* tetragonal TiNi5Sb (space group P4/mmm, No. 123): WC E_f -0.23 eV atom⁻¹
* tetragonal Mg2Cd3ZnS6 (space group P-4m2, No. 115): PET-MAD-S 1.6 (machine-learned potential) VRH shear modulus G 19.72 GPa, polycrystalline Young's modulus (Hill) 53.47 GPa, C11 94.14 GPa, C12 35.36 GPa, C13 55.06 GPa, C33 77.59 GPa
* rhombohedral Cd2Mg3S2Te3 (space group R3m, No. 160), +1% isotropic strain within the (0001) plane: PET-MAD-S 1.6 (machine-learned potential) strain energy 1.355 meV atom⁻¹, average in-plane stress (tensile positive) 0.734 GPa
* tetragonal Pt2Au (space group I4/mmm, No. 139): PET-OMat-S (machine-learned potential) mean atomic volume 16.3 Å3/atom
* hexagonal Sc4InSnC2 (space group P-6m2, No. 187): r2SCAN+SOC calculated bandgap energy 0.00 eV
* monoclinic YScIn2N4 (space group C2/m, No. 12), -1.2% isotropic strain within the (001) plane: PBEsol lowest optical-branch frequency at the BZ center (negative for an imaginary mode) 119.0 1/cm, average ε∞ 8.973, directionally averaged long-wavelength refractive index 2.995
* tetragonal TiZrSn2As2 (space group P4mm, No. 99): HSE06 mean atomic volume 20.5 Å3/atom
* delafossite PdCoO2 (space group R-3m, No. 166), +3.6% [11-20]/[1-100] shear strain: PBEsol calculated bandgap energy 0.00 eV; vs experiment: unstrained PdCoO2 (R-3m): band gap 0 eV (a metal, no gap)
* tetragonal Sc3Pt2In (space group P4/mmm, No. 123): MACE-MPA-0 (machine-learned potential) mean atomic volume 19.6 Å3/atom
* rhombohedral In2Ga5P3Bi4 (space group R3m, No. 160), in the In2Ga5P3Sb4 lattice: HISS calculated bandgap energy 0.00 eV
* tetragonal Ta2Ni4Al5Ge (space group I4/mmm, No. 139): HSE06 electronic DOS in a window of about ±0.4 eV centered on the Fermi energy 0.233 states/eV per atom, excess enthalpy over a mechanical mixture of P4/mmm TaNi2Al3 and P4/mmm TaNi2Ge3 -13.30 meV atom⁻¹
* hexagonal Ti4AsInN2 (space group P-6m2, No. 187), in the Ti4AuInN2 lattice: HSE06 electronic DOS in a window of about ±0.2 eV centered on the Fermi energy 0.451 states/eV per atom
* W2Ni6Mg3Zn (space group I4mm): MACE-MPA-0 (machine-learned potential) incompressibility 117 GPa
* hexagonal MgHgO2 (space group P63/mmc, No. 194): DD-RSH-CAM calculated bandgap energy 4.20 eV
* Hf2ZrSeS5 (space group Cm): r2SCAN static dielectric constant 32.0
* tetragonal Ca2PdIn (space group P4/mmm, No. 123): r2SCAN electronic DOS in a window of about ±0.2 eV centered on the Fermi energy 0.447 states/eV per atom, ⟨vF⟩ 7.098 10⁵ m/s
* orthorhombic Li3Sc3Ag3Al2Ga (space group Imm2, No. 44): HSE06 excess enthalpy over a mechanical mixture of F-43m LiScAgAl and F-43m LiScAgGa 0.128 meV atom⁻¹
* Sr8RuPt3 (space group Pm-3m): r2SCAN E_f -0.39 eV atom⁻¹
* triclinic Ba3As2P4N8O6 (space group P-1, No. 2): r2SCAN longest Ba bond length in the first coordination shell 3.168 Å
* tetragonal CaPdIn5 (space group P4/mmm, No. 123): r2SCAN E_f -0.46 eV atom⁻¹
* rhombohedral Ag2SiTeO6 (space group R3, No. 146): DD-RSH-CAM+SOC calculated Eg^dir 4.007 eV
* tetragonal ErSF (space group P4/nmm, No. 129): PBEsol (remark: not the ground state) magnetic moment 0.98 μ_B/atom
* Ti4Ni4In2SbP (space group I-4): r2SCAN mean atomic volume 16.2 Å3/atom
* orthorhombic LaYPt2 (space group Amm2, No. 38), -0.8% isotropic strain within the (001) plane: HISS mean atomic volume 23.6 Å3/atom